DFT results

Compound  Space group  System  Functional  Remark  Computed band gap [eV]  measured
AgEuSeF(100) slab  No. 129  10.2 Å film  HISS  doubtful  1.40  bulk AgEuSeF (P4/nmm): band gap 2.11 eV (powder, diffuse reflectance spectroscopy)
MgCdHgTe3  Cm  (010) surface, 6.9 Å film  HSE06  -  2.27  -
SnNi₂Y₂  -  film with its surfaces parallel to the (100) planes, about 7 Å thick (on the ordered crystal's own axes), with Cu for the outermost Ni  r2SCAN  -  0.00  -
NbSe₂Cl₂  No. 2  two-dimensional structure, 2 layers  vdW-DF3-opt1  -  1.11  -
Cs2TaBrCl3I2  Fmm2  -  PBEsol  doubtful: a missing or small moment may come from starting with too little spin, or none  0.00  -
GaCoMo(110) slab  No. 216  7.9 Å film  r2SCAN+rVV10  -  0.00  -
LiSbS(010) slab  No. 11  10.9 Å film  r2SCAN  doubtful: the cells may differ in a second way, such as a distortion that only some of them made, so their differences needn't come from the stated change  0.00  -
GaCu₂BS₄  No. 40  -  GW (G0W0@HSE06)  -  1.03  -
MnS₅F  No. 1  two-dimensional structure, 1 layer  HSE06  -  0.00  -
InCdZnCuS₄  No. 82  -  HSE06  -  1.81  -
PtHfSi  No. 11  -  r2SCAN+SOC  -  0.00  -
Ta5Nb4Pt  P4/mmm  -  HSE06  -  0.00  -
Sn₂MnY₆  -  film with its surfaces parallel to the (101̄0) planes, about 14 Å thick (on the ordered crystal's own axes)  HSE06  -  0.00  -
NbTe2  P-6m2  sheet, 1 layer  HSEsol  -  0.00  bulk NbTe2 (C2/m): band gap 0 eV (a metal, no gap)
Sn₃CuAuCo  No. 164  -  HSE06  -  0.00  -
Ag₈Rh(001) slab  No. 139  8.1 Å film  HSE06  -  0.00  -